We ran DFT (PBEsol) on orthorhombic Ag2SbTe2Se [#36] and found that its theoretical band gap is 0.00 eV.

We ran DFT (r2SCAN) on a film with its surfaces parallel to the (001) planes of SnLa (thickness of about 13 Å, with substitution of the outermost La by Sr) and found that its theoretical band gap is 0.00 eV.

We ran PBE0@PBE on the (10-10) facet of hexagonal CdTe (4.0 Å slab) and found that its theoretical band gap is 3.16 eV. In the lab, CdTe (P63mc) shows a band gap of 1.47 eV (film, UV-Vis absorption).

When the (110) surface of Zr8Sn [I4/mmm] (20.4 Å film) is calculated with DFT (r2SCAN), the theoretical band gap is 0.00 eV.

When a film with its surfaces parallel to the (110) planes of Pd2ZrMg (thickness of about 9 Å, with substitution of the outermost Mg by Sn) is calculated with hybrid DFT (HSE06), the theoretical band gap is 0.00 eV.

When trigonal GaZn2Y3 [#164] is calculated with vdW-DF, the theoretical band gap is 0.00 eV.

We ran mBEEF on V12Co3Pd [Fm-3] and found that its theoretical band gap is 0.00 eV.

We ran WC on the (001) facet of orthorhombic MgCaS2 [#63] (16.4 Å slab) and found that its theoretical band gap is 3.06 eV.

When tetragonal Pd7V [#139] is calculated with HSEsol, the theoretical band gap is 0.00 eV.

We ran HSE12s on the (110) facet of monoclinic CuScSe2 [#12] (11.1 Å slab) and found that its theoretical band gap is 2.11 eV.

We ran HSEsol on monoclinic In2Sc3Se6 [#12] and found that its theoretical band gap is 0.00 eV.

When tetragonal Tl2SeI4 [#139] is calculated with hybrid DFT (HSE06), the theoretical band gap is 2.04 eV.

We ran vdW-DF on the (010) facet of triclinic InAg3La3 [#2] (11.2 Å slab) and found that its theoretical band gap is 0.00 eV.

When a free-standing 2D crystal of monoclinic VMoSe2Te2 [#6] (1 layer thick) is calculated with DFT (r2SCAN), the theoretical band gap is 0.00 eV.

When the (10-10) facet of hexagonal PbCuY [#186] (11.8 Å slab) is calculated with r2SCAN+rVV10, the theoretical band gap is 0.00 eV.

When the (010) facet of monoclinic CuBSSe [#9] (14.4 Å slab) is calculated with hybrid DFT (HSE06), the theoretical band gap is 2.26 eV.

We ran hybrid DFT (HSE06) on the (11-20) facet of rhombohedral MgB [#166] (9.4 Å slab) and found that its theoretical band gap is 0.00 eV.

When tetragonal ordered Hg0.6Zn0.4Te [#119] is calculated with HISS, the theoretical band gap is 0.96 eV.

We ran HISS+SOC on the (11-20) surface of Cd4HgS4Se [R3m] (8.3 Å film) and found that its theoretical band gap is 2.64 eV.

When tetragonal ordered Cs0.5Rb0.5HBr2 [#97] is calculated with hybrid DFT (HSE06), the theoretical band gap is 5.57 eV.

We ran DFT (PBEsol) on rhombohedral ordered Hf0.5Zr1.5IrGa3 [#160] and found that its theoretical band gap is 0.00 eV.

We ran r2SCAN+D3(BJ) on monoclinic ordered InSe0.75S0.25 [#6] and found that its theoretical band gap is 0.92 eV.

We ran HISS+SOC on the (010) facet of orthorhombic Pb3TeO4I2 [#38] (11.4 Å slab) and found that its theoretical band gap is 2.77 eV.

When the (010) facet of monoclinic Ba2CN2Br2 [#12] (4.6 Å slab) is calculated with HSEsol, the theoretical band gap is 4.14 eV.